DFT results

K2CuVSe4 (Fddd); r²SCAN; G: 11 GPa; Young's modulus: 27 GPa
Li2TiO2F (P-3m1); r²SCAN; magnetization M: 0.00 μ_B/atom
CdIn2GeAs4 (I-42m); the study of doping limits (r²SCAN, against HSE06's band edges); n-type pinning energy below the CBM: -0.38 eV; p-type doping limit relative to the valence band maximum: 0.13 eV
Sr15CaCo8Nb8O48 (Cm); r²SCAN+U; calculated electronic band gap: 2.46 eV
YAgAl2 (R-3m), (0001) face; r²SCAN (remark: on the YAg2 side of (0001), O next to Y, H to Ag and Y); r2SCAN E_act for H2O_ads dissociation: 0.71 eV; DFT-r2SCAN transition-state energy for bond cleavage in H2O: -0.28 eV; r2SCAN final-state (FS) energy of H2O split into neighbouring adsorbates: -1.47 eV
ZnMoO4 (P2/c); DD-RSH-CAM with spin-orbit coupling; offset of the lowest direct gap above the band gap calculated with DD-RSH-CAM: 0.00 eV
BaNb2O4 (Pbcm); HSE; magnetization M: 0.00 μ_B/atom
SrLa7Cu4Sn4O24 (Pm), (001) surface; r²SCAN; surface energy: 1.34 J/m^2
Ba2Ga6O11 (Pnnm); r²SCAN; effective mass of electrons: 0.35 m₀
TbTiGe (I4/mmm); r²SCAN; mean atomic volume: 21.2 A^3/atom; vs experimental value: TbTiGe (P4/nmm): volume = 20.76 Å³/atom (diffraction)
W2Si (Fddd), (0 1 0) face; GGA-PBEsol; surface energy: 2.84 J/m^2
Hf5BSb3 (P6_3/mcm), (10-10) face; the study of adsorption in BEEF-vdW (on RPBE's structures); BEEF-vdW ensemble uncertainty in the O adsorption energy: 0.35 eV
InAsSe (P3m1); r²SCAN; mean atomic volume: 28.8 A^3/atom
AgZn2GaS4 (I-42m); r²SCAN; ρ: 4.42 g/cm^3; decomposition energy (negative if stable): 10 meV per atom; cohesive energy of the solid: 3.34 eV/atom
CdAl4As4Se (R3m); HSE; hole Fermi surface complexity factor (HSE06): 1.0; smallest principal hole effective mass (HSE06): 0.47 m₀; largest eigenvalue of the HSE06 hole effective mass tensor: 2.53 m₀; minimum vertical separation between the two highest valence bands near the VBM (HSE06): 0.06 eV; assured hole Fermi surface complexity factor (HSE06): 1.0; assured HSE06 hole DOS effective mass: 0.63 m₀
NaCo4O8 (R-3m); r²SCAN (remark: the magnetic order is undecided); maximum local magnetic moment: 0.82 μB; volume magnetization μ0M: 0.00 T; energy of the lowest non-ferromagnetic order relative to the ferromagnetic state: -14 meV per magnetic atom
Ta2WRu (Fm-3m), (3 3 1) face; r²SCAN; surface energy: 3.35 J/m^2
Sr5Sn3 (I4/mcm); GGA-PBEsol; ΔHf: -0.67 eV/atom
Rb2Bi3 (Immm); r²SCAN; calculated electronic band gap: 0.00 eV
FeAlTiO5 (C2/m), neutral point defect V_O; r²SCAN+U; net magnetic moment of the vacancy supercell relative to the pristine supercell: 0.00 μB
HgZn3Se4 (Pmn2_1), point defect C_Se; the study of a defect (r²SCAN+rVV10, against HSE06's band edges); defect formation energy (DFE) with EF at the center of the band gap, under defect-favoring growth conditions: 4.74 eV; formation energy of the defect on its preferred site (Fermi level at midgap, most favourable chemical potentials): 4.74 eV
Mg3ZnN (Pm-3m); r²SCAN; ΔHf: -0.38 eV/atom
Y5Al2Te2 (Cmce); a learned potential, on slabs that it relaxed and DFT didn't; weighted surface energy ⟨γ⟩ from the Wulff construction (slabs optimised with an ML potential, not with DFT): 0.97 J/m^2; area fraction of the dominant facet family in the Wulff shape (MLIP-relaxed slabs, no DFT relaxation): 40 %; equilibrium crystal shape (ECS) flatness (slabs relaxed by ML potential, not DFT): 1.7; equilibrium morphology elongation (slabs optimised with an ML potential, not with DFT): 1; Wulff shape sphericity (MLIP-relaxed slabs, no DFT relaxation): 0.89
La2ZnBi4 (P-4m2); r²SCAN+rVV10; incompressibility: 57 GPa
NaLi2Bi (Fm-3m); r²SCAN+rVV10; ΔHf: -0.60 eV/atom
Fe2GeO4 (Pnma); r²SCAN+U; ΔHf: -1.68 eV/atom
NiAl8Si7O28 (P1), (1 -1 1) face; r²SCAN; surface energy: 1.11 J/m^2
TiMoRe2 (Fm-3m); r²SCAN+rVV10; ΔHf: -0.34 eV/atom
NaSnP (P6_3mc); r²SCAN+rVV10; ρ: 3.80 g/cm^3; decomposition energy (negative if stable): -40 meV per atom; cohesive energy of the solid: 3.11 eV/atom
rhombohedral Al4C3 (R-3m); r²SCAN; ΔHf: -0.22 eV/atom; vs experimental value: formation enthalpy = -215 kJ/mol, or -0.318 eV/atom (298 K)
C6O3N6 (P6_3/m); r²SCAN+rVV10; G: 6 GPa; Young's modulus: 17 GPa
LuCo2 (P6_3/mmc); r²SCAN; ΔHf: -0.20 eV/atom